Simulation summary

Q: What does r2SCAN give for Ni2PbO3 (Cmmm)?
A: The net magnetization is 0.21 μ_B/atom.

Task: estimate the PBEsol+U result for a 2D sheet of FeMnI4 (remark: not the ground state).
Answer: net magnetization 1.50 μ_B/atom

Q: What does PBE+U give for MnK3F7 (P4/mbm)?
A: The net magnetization is 0.27 μ_B/atom.

Q: What does PBE give for Mn2CaAs2 (P-3m1) (under biaxial strain of +2% in the (0001) plane, other dimensions fixed)?
A: The net magnetization is 0.00 μ_B/atom.

Task: estimate the PBE+U result for LiBaVF6 (P-31c).
Answer: net magnetization 0.22 μ_B/atom

Q: What does revPBE give for Heusler MnNi2Sn (Fm-3m) (+2% uniaxial strain along [110])?
A: The net magnetization is 0.99 μ_B/atom.
In experiments on unstrained MnNi2Sn (L21, Fm-3m), the saturation moment per atom is 1.05 μB (spontaneous magnetisation at 4.2 or 5 K).

Task: estimate the r2SCAN result for VTiO4 (Cmmm).
Answer: net magnetization 0.17 μ_B/atom

Task: estimate the AM05 result for Co (Fm-3m).
Answer: net magnetization 1.64 μ_B/atom
When it is measured, the saturation moment per atom is 1.7 μB (close-packed cubic).

Task: estimate the PBE result for VTi2WO8 (C2/m) ((010) plane strained biaxially by +0.5%).
Answer: net magnetization 0.23 μ_B/atom

Q: What does PBE give for layered LiNiO2 (R-3m) (+1.5% biaxial strain in the (0001) plane)?
A: The net magnetization is 0.25 μ_B/atom.

Task: estimate the r2SCAN result for Ni7Cu (Fm-3m).
Answer: net magnetization 0.55 μ_B/atom

Q: What does PBEsol give for Sr4Fe4O11 (Cmmm) (-3% uniaxial strain along [001])?
A: The net magnetization is 0.73 μ_B/atom.

Q: What does PBEsol give for In2CuGeO6 (P-6m2) ((0001) plane strained biaxially by -2.4%)?
A: The net magnetization is 0.10 μ_B/atom.

Q: What does r2SCAN give for Ga3Ti2Hf3 (P63/mcm) ((0001) plane strained biaxially by +1.6%)?
A: The net magnetization is 0.21 μ_B/atom.

Q: What does r2SCAN give for CuNi6O8 (Fm-3m)?
A: The net magnetization is 0.07 μ_B/atom.

Task: estimate the PBE result for FeSb3 skutterudite (-2.4% [111] uniaxial strain).
Answer: net magnetization 0.25 μ_B/atom

Q: What does PBE give for Sr2MgIrO6 (Fm-3m) (remark: not the ground state)?
A: The net magnetization is 0.19 μ_B/atom.

Q: What does r2SCAN give for VTi2LiF11 (C2/m)?
A: The net magnetization is 0.20 μ_B/atom.

Task: estimate the rSCAN result for TaPb2FeO6 (Pmma) (remark: not the ground state).
Answer: net magnetization 0.50 μ_B/atom

Task: estimate the PBEsol result for Ni12FeMn3 (P4/mmm) ((001) plane strained biaxially by +3%).
Answer: net magnetization 1.15 μ_B/atom

Q: What does LDA give for VTiHf2N4 (Cmmm) ((001) plane strained biaxially by -1%)?
A: The net magnetization is 0.08 μ_B/atom.

Task: estimate the LDA result for Os2LiNa2O6 (R-3).
Answer: net magnetization 0.04 μ_B/atom

Q: What does LAK give for PdFe (P-6m2) (on the lattice of CoFe)?
A: The net magnetization is 1.53 μ_B/atom.
When unstrained Fe0.5Pd0.5 (alloy, Fm-3m) is measured, the saturation moment per atom is 1.586 μB.

Q: What does LAK give for ReWS3Te (P3m1)?
A: The net magnetization is 0.15 μ_B/atom.

Q: What does PBE give for CoKSe2 (C2/c) (remark: not the ground state)?
A: The net magnetization is 0.12 μ_B/atom.

Q: What does PBEsol give for Ni9PtFePd (P4mm)?
A: The net magnetization is 0.78 μ_B/atom.

Q: What does PBE+D3(BJ) give for ReTiS2Te2 (P-6m2)?
A: The net magnetization is 0.10 μ_B/atom.

Q: What does PBE give for Mn2CrSi6 (C222)?
A: The net magnetization is 0.22 μ_B/atom.

Task: estimate the WC result for Cu2FeSnS4 (Fmm2).
Answer: net magnetization 0.00 μ_B/atom

Q: What does PBEsol give for NbHf2TiO8 (C2/m)?
A: The net magnetization is 0.08 μ_B/atom.

Q: What does mBJ give for GaFe3O6 (R3) (under biaxial strain of +1% in the (0001) plane, other dimensions fixed)?
A: The net magnetization is 0.50 μ_B/atom.

Q: What does optB86b-vdW give for L21 InMnNi2 ((001) plane strained biaxially by -2.4%)?
A: The net magnetization is 1.06 μ_B/atom.
As measured, unstrained InMnNi2 (L21, Fm-3m) has a saturation moment per atom of 1.11 μB (spontaneous magnetisation at 4.2 or 5 K).